DFT results

Compound & Symmetry & experiment & Method & Atomic volume [Å³ per atom] \\
\hline
hexagonal Sr₃CrN₃ & P6₃/m, #176 & - & PBE & 19.8 \\
zinc-blende CdSe & F4̄3m, #216 & CdSe (P63mc): volume 28.05 Å³/atom (diffraction) & PBE & 29.9 \\
rhombohedral GaAlSb₂ & R3m, #160 & - & SevenNet-l3i5 (machine-learned potential) & 30.0 \\
rhombohedral CdSnSbBi & R3m, #160 & - & PBEsol & 35.6 \\